{"compound": "Ca₃MgPt₈", "space_group": "R3m", "method": "r2SCAN", "atomic volume [Å^3/atom]": 18.3}
{"compound": "Sr₂HgNpO₆", "space_group": "C2/m", "method": "r2SCAN", "atomic volume [Å^3/atom]": 15.5}
{"compound": "CsBiCr2O8", "space_group": "C2/m", "method": "r2SCAN", "atomic volume [Å^3/atom]": 19.2}
{"compound": "Ta₄MnGe", "space_group": "P4/mcc", "method": "r2SCAN", "atomic volume [Å^3/atom]": 16.6}
{"compound": "Tl₃InSb₂Se₆", "space_group": "C2/m", "method": "r²SCAN+rVV10", "atomic volume [Å^3/atom]": 27.7}
{"compound": "SrAg₂", "space_group": "P6/mmm", "method": "r2SCAN", "atomic volume [Å^3/atom]": 26.6, "measured": "SrAg2 (Imma): volume = 25.57 Å³/atom (diffraction)"}
{"compound": "La₃RhSn₅", "space_group": "P6̄2m", "method": "r2SCAN", "atomic volume [Å^3/atom]": 27.5}
{"compound": "Mg₁₆Al₁₂F", "space_group": "Cm", "method": "r2SCAN", "atomic volume [Å^3/atom]": 19.8}
{"compound": "MnNiAl₁₂", "space_group": "Amm2", "method": "r2SCAN", "atomic volume [Å^3/atom]": 15.0}
{"compound": "Cu₃V₄Se₈", "space_group": "Cm", "method": "r2SCAN", "atomic volume [Å^3/atom]": 19.6}
{"compound": "Ba8FeNb6O24", "space_group": "C2/m", "method": "r²SCAN+U", "atomic volume [Å^3/atom]": 14.2}
{"compound": "HoAuO3", "space_group": "P21/m", "method": "r2SCAN", "atomic volume [Å^3/atom]": 12.6}
{"compound": "Tl2PbNpCl8", "space_group": "P2/m", "method": "r²SCAN+U", "atomic volume [Å^3/atom]": 35.0}
{"compound": "Cs₄EuMg₃F₁₂", "space_group": "R3̄m", "method": "r2SCAN", "atomic volume [Å^3/atom]": 17.6}
{"compound": "Na₂ZrTeS₂", "space_group": "C2/m", "method": "r2SCAN", "atomic volume [Å^3/atom]": 24.7}
{"compound": "Cs₂Mg₃ScF₁₂", "space_group": "R3̄m", "method": "r2SCAN", "atomic volume [Å^3/atom]": 15.9}
{"compound": "V₆PtAl", "space_group": "Pm3̄", "method": "r2SCAN", "atomic volume [Å^3/atom]": 13.6}
{"compound": "MnAuI₆", "space_group": "C2/m", "method": "r²SCAN+U+rVV10", "atomic volume [Å^3/atom]": 38.0}
{"compound": "Nb₅Mo", "space_group": "Cmmm", "method": "r2SCAN", "atomic volume [Å^3/atom]": 17.6}
{"compound": "Bi₂SeSI₂", "space_group": "Pm", "method": "r²SCAN+rVV10", "atomic volume [Å^3/atom]": 35.3}
{"compound": "Y₂Ru₃Ge", "space_group": "R3̄m", "method": "r2SCAN", "atomic volume [Å^3/atom]": 17.8}
{"compound": "Tl3CaCu2F9", "space_group": "C2", "method": "r²SCAN+U", "atomic volume [Å^3/atom]": 15.2}
{"compound": "Rb₃AsO₄", "space_group": "Pnma", "method": "r2SCAN", "atomic volume [Å^3/atom]": 20.4}
{"compound": "CuNiS₂", "space_group": "I4̄2d", "method": "r2SCAN", "atomic volume [Å^3/atom]": 16.9}